Simulation summary

At the PW91 level, a (010) slab of CuAl2 intermetallic (Cmmm) (5.8 Å film) shows a near-Fermi-level density of states (DOS, window half-width ≈ 0.2 eV) of 0.359 states/eV per atom. At the PBEsol level, the (11-20) CSeZr2 surface (R-3m) (6.9 Å film) shows a theoretical band gap of 0.0 eV. As measured, bulk CSeZr2 (211 MAX phase, hexagonal, P63/mmc) has a band gap of 0 eV (metallic, no gap).